Calculated properties

At the PBEsol level, MgPb5ZnTe7 (R3m, no. 160) (on the lattice of MgCd5ZnTe7) shows a lowest Γ-point phonon frequency excluding acoustic modes (imaginary reported as negative) of -34.37 cm-1.
According to HSE06, Ge2AlTaO6 (R-3m, no. 166) has a cell volume per atom of 12 Å³/atom.
At the PBEsol level, BaGa2Po4 (I422, no. 97) shows a density of states N(E) averaged over approximately EF ± 0.4 eV of 0.101 states/eV per atom and a frequency of the highest optical mode at Γ in the computed cell of 195.7 cm-1.
At the BLYP level, ScTiO (P4/nmm, no. 129) shows a density of states N(E) averaged over approximately EF ± 0.2 eV of 0.849 states/eV per atom.
According to r²SCAN, NbW2C (Cmcm, no. 63) has a formation energy per atom of 0.0 eV atom⁻¹.
At the MACE-MPA-0 (machine-learned potential) level, GaInSSe (R3m, no. 160) (remark: doubtful: it relaxed to a cell whose proportions differ from the given one's by over 8%) shows a lowest Γ-point phonon frequency excluding acoustic modes (imaginary reported as negative) of 51.26 cm-1.
At the rVV10 level, mercury(I) nitrite (HgNO2) (P21/c, no. 14) (at 1.5 GPa) (remark: without LO-TO splitting) shows a maximum zone-center phonon frequency (no LO-TO splitting) of 1299 cm-1.
According to PBEsol+SOC, Co2NiAl3 (P4/mmm, no. 123) has a density of states N(E) averaged over approximately EF ± 0.4 eV of 0.547 states/eV per atom.
According to MACE-MPA-0 (machine-learned potential), YbCd2Sb2 (P-3m1, no. 164) (remark: without LO-TO splitting) has a maximum zone-center phonon frequency (no LO-TO splitting) of 133 cm-1.
At the r²SCAN level, NaAgYInI6 (R3) (remark: without LO-TO splitting) shows a maximum zone-center phonon frequency (no LO-TO splitting) of 158 cm-1.
At the LDA level, Sc2N (P63mc, no. 186) shows a lowest Γ-point phonon frequency excluding acoustic modes (imaginary reported as negative) of 57.03 cm-1.
According to SCAN+rVV10, tin ditelluride (SnTe2) (R-3m, no. 166) (remark: doubtful: it relaxed to a cell whose proportions differ from the given one's by over 8%) has a cell volume per atom of 31 Å³/atom.
At the PBEsol level, Ba4PI5 (C2/m) shows an average high-frequency dielectric constant of 4.311 and a long-wavelength index of refraction (isotropic average) of 2.076.
At the PBEsol level, Sr2Cd4AlInSi2 (C2, no. 5) shows a density of states N(E) averaged over approximately EF ± 0.2 eV of 0.229 states/eV per atom.
At the PBEsol level, LiBrF2 (R-3m, no. 166) (remark: doubtful) shows an average high-frequency dielectric constant of 2.804 and a long-wavelength index of refraction (isotropic average) of 1.675.
According to GFN1-xTB (tight binding), rutile titanium(IV) oxide has a cell volume per atom of 9 Å³/atom. Experimentally, it has a volume of 10.41 Å³/atom (diffraction).
According to r²SCAN, NbVN2 (P-6) has a cell volume per atom of 10 Å³/atom.
According to TM, CaLaNiCu (Amm2, no. 38) has a computed energy band gap of 0.0 eV.
At the r²SCAN level, AgBSe2 (Cc, no. 9) (at 2 GPa) shows a longest Ag–neighbour distance in the first coordination sphere of 2.739 Å and a volume change of -9.163 %.
At the optB86b-vdW level, ZrVSe4 (C2/m, no. 12) shows a total magnetic moment per atom of 0.2 μB per atom.
At the MACE-MPA-0 (machine-learned potential) level, Na3Li2InO4 (C2, no. 5) shows a frequency of the highest optical mode at Γ in the computed cell of 512.7 cm-1.
According to PBEsol+D3(BJ), LiMgP (R-3m) has a cell volume per atom of 17 Å³/atom.
According to LDA (VWN), B1 hafnium(III) nitride has a density of states N(E) averaged over approximately EF ± 0.2 eV of 0.305 states/eV per atom and a mean carrier speed at the Fermi energy of 10.91 10⁵ m/s.
According to SOGGA, Mg2LuAs2 (P-3m1, no. 164) (remark: without LO-TO splitting) has a maximum zone-center phonon frequency (no LO-TO splitting) of 289 cm-1.
At the rVV10 level, InCdF2Cl (P4mm, no. 99) shows a frequency of the highest optical mode at Γ in the computed cell of 402.9 cm-1.
At the TPSS level, FrAgHgS2 (I-4m2, no. 119) shows a cell volume per atom of 28 Å³/atom.
At the rSCAN level, ScZrRuFe (F-43m, no. 216) shows a computed energy band gap of 0.0 eV.
At the r²SCAN level, WMoSi2C4 (P3m1, no. 156) (+1% uniaxial strain along [0001]) shows an average Poisson strain of -0.269 %.
According to r2SCAN+rVV10, NaO2F2 (C2/m, no. 12) has a formation energy per atom of -1.1 eV atom⁻¹.
According to SCAN, MgHfCuZn (F-43m, no. 216) has a cell volume per atom of 16 Å³/atom.
At the HISS level, LaYS2 (P4/mmm, no. 123) shows a computed energy band gap of 0.0 eV.
According to HISS, AgCuZnSiSe4 (I-4) has a computed energy band gap of 2.5 eV.